DFT results

| Crystal | Space group | System | Method | Remark | Result | experimental value |
|---|---|---|---|---|---|---|
| Ni2Ag3Cu2Ga | Pmmm | at 12 GPa | PBEsol | - | V/N 12.6 Å3/atom | - |
| ordered Ba0.75Sr0.25MnO3 | P-3m1, trigonal | - | PBE | not the ground state | net magnetic moment μ 0.60 μB per atom | - |
| Mo3Hf2N5 | I4/mmm, tetragonal | - | MACE-MPA-0 (machine-learned potential) | - | elastic constant C44 56.88 GPa; VRH Poisson's ratio 0.355; isotropic aggregate V_P 6.250 km s⁻¹; polycrystalline shear wave velocity 2.964 km s⁻¹; θ_D from elastic constants 445.3 K | - |
| zincblende BeO | - | (111) biaxial strain, ε = -1.6% | PBE | - | V/N 6.8 Å3/atom | unstrained BeO (P63mc): volume = 6.90 Å³/atom (diffraction) |
| Nb2PbCaO6 | P4mm, tetragonal | - | PBEsol | doubtful | minimum Pb–neighbor distance d_min 2.700 Å | - |
| NiAl2 | P-3m1, trigonal | - | PET-OMAD-S (machine-learned potential) | - | softest optical mode frequency at q = 0 (negative if unstable) 168.2 cm^-1 | - |
| TiCaO2Se | P4/mmm, tetragonal | - | PBE | - | bulk modulus B 106 GPa | - |
| LaYTi2O6 | P4/mmm | - | r²SCAN | - | N(E) within ~0.2 eV of E_F 0.411 states/eV per atom | - |
| Cd3ZnTe4 | Pm | - | PET-MAD-S 1.6 (machine-learned potential) | - | ΔH_f -0.57 eV atom⁻¹ | - |
| LaLuAl2O6 | R32 | - | revPBE | - | computed min. direct gap 4.921 eV | - |
| ordered MgSn0.5Ge0.5O3 | R3, rhombohedral | (0001) biaxial strain, ε = +1% | PBE | - | ε_⊥ (normal to the (0001) plane) -0.589 % | - |
| Co4TmB | P6/mmm, hexagonal | - | PBE | - | ΔH_f -0.32 eV atom⁻¹ | - |
| 8H-SiC | P63mc | -4.5% uniaxial strain along [0001] | r2SCAN+D3(BJ) | - | CBM effective mass 0.38 m0 | unstrained SiC (α, wurtzite, P63mc): electron mass = 0.6 m_e |
| Ag2Te | I4/mmm, tetragonal | - | PET-OMAD-S (machine-learned potential) | - | V/N 23.8 Å3/atom | Ag2Te (P21/c): volume = 22.61 Å³/atom (diffraction) |
| WTaGe2Si2 | C2, monoclinic | - | PBE | - | ΔH_f -0.07 eV atom⁻¹ | - |
| delta′-NbN | P6_3/mmc, hexagonal | (10-10) biaxial strain, ε = -3% | PET-OMAD-S (machine-learned potential) | - | softest optical mode frequency at q = 0 (negative if unstable) 185.1 cm^-1 | - |
| NbCuCs2Se4 | Fddd, orthorhombic | - | PBEsol | - | d_max from Se to its first coordination shell 2.420 Å | - |
| AlCo2Sb | Pmn2_1, orthorhombic | - | MACE-MPA-0 (machine-learned potential) | - | bulk modulus B 135 GPa | - |
| MnTe2 | Pa-3, cubic | - | PET-OMat-S (machine-learned potential) | - | V/N 21.5 Å3/atom | volume = 27.89 Å³/atom (diffraction) |
| Al2B2N3Sb | P3m1, trigonal | at a pressure of 15 GPa | PBEsol | - | V/N 10.2 Å3/atom | - |
| AlGaO3 | Pmn2_1, orthorhombic | (001) biaxial strain, ε = +0.5% | HSE06@PBE | - | computed min. direct gap 4.323 eV | AlGaO3 (alloy, R-3c): band gap = 6.45 eV (film, XPS energy-loss onset) |
| ordered Cd0.5Zn0.5WO4 | P2, monoclinic | [001]–[010] shear strain: +1.5% | HSE06@PBE | - | computed energy gap 4.71 eV | - |
| ordered Cd0.5Zn0.5O | P-6m2, hexagonal | - | PBE | - | V/N 14.2 Å3/atom | - |
| low cristobalite (SiO2) | - | ε_[001] = -2%, uniaxial | LDA | - | computed energy gap 5.42 eV | unstrained SiO2 (hexagonal, P3121): band gap = 8.9 eV (direct) |
| ZnTe | P6_3mc, hexagonal | ε_[0001] = +1%, uniaxial | r2SCANh | - | computed energy gap 2.46 eV | unstrained ZnTe (F-43m): band gap = 2.26 eV (298 K) |
| BeLiAgS2 | I-4m2, tetragonal | - | PBEsol | - | ΔH_f -0.55 eV atom⁻¹ | - |
| ordered PbZr0.5Ti0.5O3 | P4mm, tetragonal | ε_[100] = +2%, uniaxial | MACE-MPA-0 (machine-learned potential) | - | strain energy E_s 1.787 meV/atom; applied uniaxial stress (σ > 0 for tension) 2.109 GPa | - |
| PtLaSi | I4_1md, tetragonal | - | LAK | - | N(E) within ~0.2 eV of E_F 0.553 states/eV per atom | - |
| body-centered cubic V | - | at a pressure of 2.5 GPa | PBEsol | - | V/N 12.8 Å3/atom | V (Im-3m) at ambient pressure: volume = 13.78 Å³/atom (diffraction) |
| spinel MgGa2O4 | Fd-3m | at 6 GPa | HSE06@PBE | - | computed energy gap 5.30 eV | - |
| FeSO4 | Pnma, orthorhombic | +3% strain along the [001] axis, no transverse cell relaxation | PBEsol | - | mean nearest-neighbor separation 1.572 Å; shortest S nearest-neighbour distance 1.477 Å; d_max from S to its first coordination shell 1.514 Å | - |
| ordered Ga0.25Al0.75N | P3m1, trigonal | - | PBEsol | - | density ρ 4.013 g/cc; mean nearest-neighbor separation 1.902 Å; unit cell dimension a 3.130 Å; cell length c 20.16 Å; average Ga-site bond length (4 nearest neighbors) 1.934 Å | - |